First-principles data

| Compound | Space group | System | Functional | Remark | Result | measured |
|---|---|---|---|---|---|---|
| ReTaS4 | P-6m2, No. 187 | - | LDA | - | total magnetic moment per atom 0.00 μB per atom | - |
| Ga2Mg4O7 | P6_3/mmc, No. 194 | - | SevenNet-l3i5 (machine-learned potential) | without LO-TO splitting | maximum zone-center phonon frequency (no LO-TO splitting) 645 cm-1 | - |
| alpha-Bi2SeO5 | Aem2, No. 39 | -3% biaxial strain in the (100) plane | r2SCAN+D3(BJ) | - | cell length a 11.64 Å; b 15.79 Å; c lattice constant 5.318 Å; crystallographic density Dx 7.840 g/cm³; average nearest-neighbor distance 1.926 Å; shortest O–neighbor distance in the first coordination shell 1.704 Å | Bi2SeO5 (Aem2): a = 11.425, b = 16.244, c = 5.487 Å (293 K, diffraction, on the paper's own axes) |
| Al3Ga5Te8 | P3m1, No. 156 | - | PET-MAD-S 1.6+D3(BJ) (machine-learned potential) | - | compression modulus 25 GPa | - |
| Co6NbTa | P4/mmm, No. 123 | +1.6% uniaxial strain along [001] | PBE | - | mean strain normal to the load axis -0.490 % | - |
| MoHfO5 | Pmn2_1, No. 31 | +2.4% uniaxial strain along [010] | PBE | - | mean atomic volume 14.7 Å3/atom | - |
| CdI2 (cadmium iodide) | - | two-dimensional structure | GLLB-SC | - | effective mass of electrons 0.49 mₑ | - |
| GaVO4 | Cmmm | - | PBEsol | - | effective mass of electrons 0.68 mₑ | - |
| Sn2CGe | P-4m2 | at 1.5 GPa | r2SCAN | - | cell length a 3.907 Å; c lattice constant 5.630 Å; crystallographic density Dx 6.224 g/cm³; average nearest-neighbor distance 2.348 Å; shortest Ge–neighbor distance in the first coordination shell 2.550 Å; longest Ge bond length in the first coordination shell 2.550 Å | - |
| GeBi2Te4 | - | sheet, +0.8% uniaxial strain in its plane, at right angles to a shortest lattice vector | PW91 | - | valence band maximum below the vacuum level 5.06 eV | - |
| Ga2Zn2O5 | P6_3/mmc, No. 194 | - | SevenNet-l3i5 (machine-learned potential) | - | G_VRH 45.82 GPa; VRH-averaged elastic modulus E 125.5 GPa; stiffness matrix element C11 222.4 GPa; stiffness matrix element C12 157.2 GPa; stiffness matrix element C13 102.1 GPa; stiffness matrix element C33 281.0 GPa | - |
| InAlSb2 | Cm | -0.5% biaxial strain in the (100) plane | PBEsol+SOC | - | density of states N(E) averaged over approximately EF ± 0.2 eV 0.438 states/eV per atom | - |